DFT results

## MoW3S2Se6, isolated sheet, biaxial in-plane strain ε = +3%
PBE results
mean distance to the nearest neighbour: 2.501 Å
height between the outermost atoms: 3.343 Å
shortest distance from Se to its first shell of neighbours: 2.561 Å
longest distance from Se to its first shell of neighbours: 2.584 Å

## PbSb2O6-type SrSb2O6 in P-31m
PBE results
hole mass (harmonic mean over directions): 3.663 m_e

## Al3Se2S, isolated sheet
HSE06@PBE results
electron affinity: 3.67 eV

## Cu2MgSnS4 in #164, under 4 GPa pressure
PBE results
density of states within about 0.2 eV of the Fermi level: 0.506 states/eV per atom

## Ga5AlP2As4 in #146, under 6 GPa pressure
HSE06@PBE results
theoretical smallest direct gap: 1.905 eV

## SnSi3O8 in #5, (001) biaxial strain, ε = -1.2%
revPBE+D3(BJ) results
hole mass (harmonic mean over directions): 3.407 m_e

## PbSc2SnO6 in #123
PBE results
formation energy: -1.89 eV/atom

## HfWMo2N4 in #10, under +3% shear between [010] and [100]
PBE results
mean distance to the nearest neighbour: 2.197 Å
shortest distance from W to its first shell of neighbours: 2.188 Å
longest distance from W to its first shell of neighbours: 2.193 Å

## CuAu-ordered Ga2SbAs in #115
rSCAN results
remark: doubtful: the gap is so narrow that the bands may be crossed or inverted
theoretical smallest direct gap: 0.029 eV
lab value: GaAs0.5Sb0.5 (alloy, F-43m): band gap = 0.81 eV

## MoSSe in #8, (100) biaxial strain, ε = +1%
vdW-DF2 results
theoretical band gap: 0.59 eV
lab value: MoSSe (P3m1): optical gap = 1.68 eV (film, 1 layer, photoluminescence)

## WNb in #65
r2SCAN results
density of states within about 0.2 eV of the Fermi level: 0.643 states/eV per atom
mean Fermi velocity: 7.272 10⁵ m/s
shear modulus (Hill average): 69.78 GPa
Young's modulus (Hill average): 191.1 GPa
Poisson's ratio (Hill average): 0.370
longitudinal speed of sound in a polycrystal: 4.962 km/s

## Fe3Co3Pd2Ni4 in Cm, +2.4% uniaxial strain along [100]
SevenNet-l3i5 (machine-learned potential) results
volume: 11.7 Å³/atom

## ReSSe, isolated sheet
r2SCAN results
mean distance to the nearest neighbour: 2.434 Å
height between the outermost atoms: 3.291 Å
lattice constant a: 3.184 Å
mean distance from the Re site to its 6 nearest neighbours: 2.470 Å

## InAuSb2 in #115
PBE results
elastic Debye temperature: 102.7 K

## MnFe2Si in Fm-3m
PET-OMat-S (machine-learned potential) results
remark: not the ground state
bulk modulus: 272 GPa

## CuPt-ordered InGaAs2, +1% (0001) biaxial strain, out-of-plane dimension fixed
HSE06 results
theoretical band gap: 0.16 eV
lab value: unstrained Ga0.5In0.5As (alloy, F-43m): band gap = 0.81 eV